{"compound": "KHg2PSe4", "space_group": "I222", "method": "DFT (PBEsol)", "calculated minimum direct energy gap [eV]": 0.390}
{"compound": "CsPbBr3 (caesium lead bromide)", "space_group": "P4/mbm, no. 127", "system": "ε_[100] = -3%, uniaxial", "method": "HSE06 hybrid DFT", "calculated minimum direct energy gap [eV]": 2.487, "strain-induced change in total energy [meV/atom]": 1.869, "uniaxial stress σ (positive in tension) [GPa]": -0.411}
{"compound": "Ag3NO3Se", "space_group": "R3c, no. 161", "system": "ε_[1-100] = +0.5%, uniaxial", "method": "r2SCAN meta-GGA", "calculated minimum direct energy gap [eV]": 0.996}
{"compound": "Sr6AsP2At3", "space_group": "C2/m, no. 12", "system": "ε_[100] = -2%, uniaxial", "method": "HSE06 hybrid DFT", "calculated minimum direct energy gap [eV]": 2.182}
{"compound": "Cd4HgZnS6", "space_group": "P3m1, no. 156", "method": "B3LYP", "calculated minimum direct energy gap [eV]": 2.036}
{"compound": "LiAlSiS4", "space_group": "I-4, no. 82", "method": "DD-RSH-CAM", "calculated minimum direct energy gap [eV]": 5.447}
{"compound": "Lu2S3 (lutetium sesquisulfide)", "space_group": "R-3m, no. 166", "method": "HSE06+D3(BJ)", "calculated minimum direct energy gap [eV]": 3.501, "median optical transition energy [eV]": 6.841}
{"compound": "ZrP2O6H2", "space_group": "P-3m1, no. 164", "system": "ε_biax = -1.6% in the (0001) plane", "method": "r2SCANh", "calculated minimum direct energy gap [eV]": 6.113}
{"compound": "SrCaO4", "space_group": "C2/m", "method": "B1WC", "calculated minimum direct energy gap [eV]": 4.030}
{"compound": "Cd5BeS3Se3", "space_group": "P3m1, no. 156", "method": "HSE06@PBE", "calculated minimum direct energy gap [eV]": 1.588}
{"compound": "HgAlBr4", "space_group": "P-1, no. 2", "method": "TASK", "calculated minimum direct energy gap [eV]": 3.326}
{"compound": "Li2TiCl6", "space_group": "P-31m, no. 162", "method": "r2SCAN+D3(BJ)", "calculated minimum direct energy gap [eV]": 2.468}
{"compound": "AgCN (silver(I) cyanide)", "space_group": "R3m, no. 160", "system": "ε_biax = +1% in the (11-20) plane", "method": "HSE06+D3", "calculated minimum direct energy gap [eV]": 5.304, "reciprocal of the direction-averaged inverse hole effective mass [m₀]": 1.561, "strain-induced change in total energy [meV/atom]": 1.995, "average of the two in-plane principal stresses (tension taken as positive) [GPa]": 1.694}
{"compound": "GeCl3", "space_group": "R-3, no. 148", "system": "pressure: 1 GPa", "method": "LDA (VWN)", "calculated minimum direct energy gap [eV]": 3.411}
{"compound": "CsBrF6", "space_group": "R-3m", "method": "DD-PBE0", "calculated minimum direct energy gap [eV]": 7.757}
{"compound": "stannite Cu2HgGeS4", "lab value": "Cu2HgGeS4 (high-temperature orthorhombic, Pmn21): band gap 1.6 eV", "method": "HSE06 hybrid DFT", "calculated minimum direct energy gap [eV]": 1.177}
{"compound": "RbSbTe2", "space_group": "R3m, no. 160", "method": "PBE0", "calculated minimum direct energy gap [eV]": 2.364}
{"compound": "Fr2NiF6", "space_group": "Fm-3m, no. 225", "system": "ε_biax = +1.5% in the (001) plane", "method": "DSH", "calculated minimum direct energy gap [eV]": 8.282}
{"compound": "Cd3SnTe3S", "space_group": "Cm, no. 8", "method": "DFT (PBEsol)", "calculated minimum direct energy gap [eV]": 0.720}
{"compound": "C3H5NTe2", "space_group": "P-1, no. 2", "system": "pressure: 2 GPa", "method": "PBEsol0", "calculated minimum direct energy gap [eV]": 3.400}
{"compound": "HfTiMo2O10", "space_group": "P-1, no. 2", "method": "HSE06 hybrid DFT", "calculated minimum direct energy gap [eV]": 3.919, "reciprocal of the direction-averaged inverse hole effective mass [m₀]": 0.646}
{"compound": "MgSn2I6", "space_group": "C2/m, no. 12", "system": "cell parameters taken from MgGe2I6", "method": "HSE06 hybrid DFT", "calculated minimum direct energy gap [eV]": 2.542}
{"compound": "β-indium(II) selenide", "lab value": "band gap 1.34 eV (single crystal, 17 K, optical absorption edge)", "method": "HSE06+D3", "calculated minimum direct energy gap [eV]": 1.275}
{"compound": "Ba3Bi2As4", "space_group": "C2/c, no. 15", "system": "cell parameters taken from Ba3Bi2P4", "method": "LC-ωPBE", "remark": "doubtful: the k-points may have missed a band edge, or a crossing of bands", "calculated minimum direct energy gap [eV]": 4.577}
{"compound": "BaIn2O4", "space_group": "I4/mmm", "lab value": "BaIn2O4 (monoclinic, P21/c): band gap 2.8 eV (powder, diffuse reflectance)", "method": "PBEsol+D3(BJ)", "calculated minimum direct energy gap [eV]": 0.825}
{"compound": "CClN", "space_group": "I4mm, no. 107", "system": "pressure: 6 GPa", "method": "RS-DDH", "calculated minimum direct energy gap [eV]": 7.325}
{"compound": "SiO2 (silicon(IV) oxide)", "space_group": "P6222, no. 180", "lab value": "SiO2 (P42/mnm): optical gap 8.75 eV (single crystal, 290 K, optical absorption threshold)", "method": "r2SCAN meta-GGA", "calculated minimum direct energy gap [eV]": 6.485}
{"compound": "Zr4N2O5", "space_group": "I4cm", "system": "-2% biaxial strain in the (110) plane", "method": "HSE06 hybrid DFT", "calculated minimum direct energy gap [eV]": 3.713}
{"compound": "Cs2InSb", "space_group": "P21/m", "system": "-0.5% uniaxial strain along [010]", "method": "AM05", "calculated minimum direct energy gap [eV]": 0.364}
{"compound": "KHS (potassium sulfhydrate)", "space_group": "Pmc21, no. 26", "method": "DD-r2SCANH", "calculated minimum direct energy gap [eV]": 6.229}
{"compound": "Li2SnGeS4", "space_group": "Cm", "system": "-1% biaxial strain in the (100) plane", "method": "HSE06 hybrid DFT", "calculated minimum direct energy gap [eV]": 2.897, "strain-induced change in total energy [meV/atom]": 1.593, "average of the two in-plane principal stresses (tension taken as positive) [GPa]": -0.852}
{"compound": "Zn5HgSiO8", "space_group": "Immm, no. 71", "method": "r2SCAN meta-GGA", "calculated minimum direct energy gap [eV]": 0.369}